First-principles data

| Crystal | Space group | Method | Remark | Result | observed |
|---|---|---|---|---|---|
| ordered Mg0.5Zn0.5S | I-42d, No. 122 | r2SCAN | - | calculated E_g^dir 3.39 eV | - |
| Sm2PdO4 | Cmce | HSE06 | 4f levels left out | calculated E_g^dir 1.78 eV | - |
| Cd1 Ge2 O5 | P-1, No. 2 | HSE06 | - | calculated E_g^dir 3.76 eV; calculated SOC-corrected band gap 3.60 eV; ρ 6.19 g/cm³; formation energy with respect to competing phases 12 meV/atom | - |
| Al2 O4 Sr1 | C2, No. 5 | HSE06 | - | calculated E_g^dir 6.12 eV | Al2 O4 Sr1 (P21): band gap = 6.5 eV |
| As1 O3 Tl1 | R-3, No. 148 | HSE06 | - | calculated E_g^dir 3.48 eV | - |
| Be1 Hg3 S4 | Pmn21, No. 31 | HSE06 | - | calculated E_g^dir 1.42 eV | - |
| Cs1 Gd1 S4 Si1 | P212121, No. 19 | HSE06 | - | calculated E_g^dir 3.96 eV; calculated SOC-corrected band gap 3.72 eV | - |
| Sc1 Se3 Y1 | Pnma, No. 62 | r2SCAN | - | calculated E_g^dir 1.79 eV | - |
| Bi1 Cl6 K3 | P42/m, No. 84 | HSE06 | - | calculated E_g^dir 4.93 eV | - |
| Bi1 In1 Te1 | Pnma, No. 62 | HSE06 | - | calculated E_g^dir 1.06 eV; calculated SOC-corrected band gap 0.49 eV | - |
| Cu4 S4 Zr1 | I-42m, No. 121 | HSE06 | - | calculated E_g^dir 2.91 eV; calculated SOC-corrected band gap 2.73 eV | - |
| Ag1 Ga1 Se1 Te1 | I212121, No. 24 | HSE06 | - | calculated E_g^dir 1.32 eV | - |
| CaMgS2 | P3m1 | HSE06 | - | calculated E_g^dir 3.76 eV | - |
| Ba4 Ir1 O6 | R-3c, No. 167 | HSE06 | - | calculated E_g^dir 1.56 eV; calculated SOC-corrected band gap 1.47 eV | - |
| Ga2 O4 Sn1 | P-62c, No. 190 | HSE06 | - | calculated E_g^dir 3.47 eV; ρ 5.12 g/cm³ | - |
| ordered Mg0.5Cd0.5SnSb2 | I-4, No. 82 | HSE06 | - | calculated E_g^dir 0.65 eV; calculated SOC-corrected band gap 0.42 eV | - |
| clinoenstatite (MgSiO3) | - | HSE06 | - | calculated E_g^dir 6.72 eV | MgSiO3 (enstatite, Pbca): band gap = 8.8 eV (300 K, normal-incidence specular reflectance) |
| ordered MgTe0.2S0.8 | I4/mmm, No. 139 | HSE06 | - | calculated E_g^dir 2.94 eV | - |
| Al1 Li1 S2 | I-42d, No. 122 | HSE06 | - | calculated E_g^dir 4.59 eV | - |
| Ag2 Cu1 P1 Te4 | I-4, No. 82 | HSEsol | - | calculated E_g^dir 0.67 eV; calculated SOC-corrected band gap 0.45 eV; ρ 6.14 g/cm³; formation energy with respect to competing phases 56 meV/atom | - |
| La2 O5 Sn1 | Pnma, No. 62 | HSE06 | - | calculated E_g^dir 4.43 eV | - |
| B1 C4 N4 Rb1 | I41/a, No. 88 | HSE06 | - | calculated E_g^dir 7.79 eV; calculated SOC-corrected band gap 7.75 eV | - |
| Ag1 C1 K1 O3 | Ibca, No. 73 | HSE06 | - | calculated E_g^dir 3.82 eV; calculated SOC-corrected band gap 3.79 eV | - |
| BaSbF5 | Pbcm | HSE06 | - | calculated E_g^dir 6.23 eV; calculated SOC-corrected band gap 6.09 eV | - |
| In1 Na1 Se2 | I-42d, No. 122 | r2SCAN+rVV10 | - | calculated E_g^dir 1.89 eV | - |
| Sm3Ga5O12 garnet | - | HSE06 | 4f levels left out | calculated E_g^dir 5.11 eV | - |
| zinc-blende CuBr | - | HSE06 | - | calculated E_g^dir 2.22 eV; calculated SOC-corrected band gap 2.16 eV | band gap = 3.08 eV (direct), band gap = 2.98 eV (zincblende) |
| ordered ZnGe0.5Si0.5P2 | I-4, No. 82 | HSE06 | - | calculated E_g^dir 2.05 eV | - |
| Ag2 Ge1 S2 Te1 | Imm2, No. 44 | HSE06 | - | calculated E_g^dir 0.97 eV; calculated SOC-corrected band gap 0.94 eV | - |
| Ag4 Ge2 Hg1 S7 | Cc, No. 9 | HSE06 | - | calculated E_g^dir 1.65 eV; calculated SOC-corrected band gap 1.63 eV; ρ 5.15 g/cm³; formation energy with respect to competing phases 2 meV/atom | density = 5.321 g/cm³ (monoclinic, calculated from X-ray cell) |
| Ba1 Cl6 Rb2 | P-1, No. 2 | HSE06 | - | calculated E_g^dir 3.90 eV | - |
| ordered MoTe0.5Se1.5 | P21/m, No. 11 | HSE06 | - | calculated E_g^dir 1.53 eV; calculated SOC-corrected band gap 1.18 eV | MoTe0.5Se1.5 (alloy, P63/mmc): optical gap = 1.42 eV (1 layer, photoluminescence peak) |